{"compound": "triclinic Li2NiW2O8", "space_group": "P-1, no. 2", "method": "r2SCAN+U", "remark": "without LO-TO splitting", "highest phonon wavenumber at q = 0 (without LO–TO splitting) [cm-1]": 917, "lab value": "highest zone-centre phonon 915 cm⁻¹ (powder, infrared absorption)"}
{"compound": "cubic SrS", "space_group": "Pm-3m, no. 221", "method": "PBE0", "remark": "without LO-TO splitting", "highest phonon wavenumber at q = 0 (without LO–TO splitting) [cm-1]": 123, "lab value": "SrS (NaCl type, Fm-3m): zone-centre TO phonon 194 cm⁻¹"}
{"compound": "orthorhombic Cd4TeS3", "space_group": "Pmn2_1, no. 31", "method": "HSEsol", "remark": "without LO-TO splitting", "highest phonon wavenumber at q = 0 (without LO–TO splitting) [cm-1]": 293}
{"compound": "TlGaTe2", "space_group": "I4/mcm", "method": "r²SCAN", "remark": "without LO-TO splitting", "highest phonon wavenumber at q = 0 (without LO–TO splitting) [cm-1]": 225}
{"compound": "Sr3Al3NbSi2O14", "space_group": "P321", "method": "r2SCAN0", "remark": "without LO-TO splitting", "highest phonon wavenumber at q = 0 (without LO–TO splitting) [cm-1]": 1029}
{"compound": "tetragonal MgZnS2", "space_group": "P-4m2, no. 115", "method": "r2SCANh", "remark": "without LO-TO splitting", "highest phonon wavenumber at q = 0 (without LO–TO splitting) [cm-1]": 352}
{"compound": "tetragonal HfSiO4", "space_group": "I4_1/amd, no. 141", "method": "PBE0", "remark": "without LO-TO splitting", "highest phonon wavenumber at q = 0 (without LO–TO splitting) [cm-1]": 1030, "lab value": "highest zone-centre phonon 1022 cm⁻¹ (powder, Raman spectroscopy)"}
{"compound": "calcium ferrite-type MgAl2O4", "space_group": "Pnma, no. 62", "method": "r2SCAN0", "remark": "without LO-TO splitting", "highest phonon wavenumber at q = 0 (without LO–TO splitting) [cm-1]": 890, "lab value": "MgAl2O4 (cubic spinel, Fd-3m): highest zone-centre phonon 768 cm⁻¹ (single crystal, confocal Raman)"}
{"compound": "MgMo2O6", "space_group": "P21/c", "method": "HSE", "remark": "without LO-TO splitting", "highest phonon wavenumber at q = 0 (without LO–TO splitting) [cm-1]": 886}
{"compound": "hexagonal delafossite CuScO2", "method": "r2SCANh", "remark": "without LO-TO splitting", "highest phonon wavenumber at q = 0 (without LO–TO splitting) [cm-1]": 756}
{"compound": "rhombohedral Rb2Ta4O11", "space_group": "R-3c, no. 167", "method": "r2SCANh", "remark": "without LO-TO splitting", "highest phonon wavenumber at q = 0 (without LO–TO splitting) [cm-1]": 913}
{"compound": "orthorhombic Mg4Te3S", "space_group": "Pmm2, no. 25", "method": "HSE", "remark": "without LO-TO splitting", "highest phonon wavenumber at q = 0 (without LO–TO splitting) [cm-1]": 318}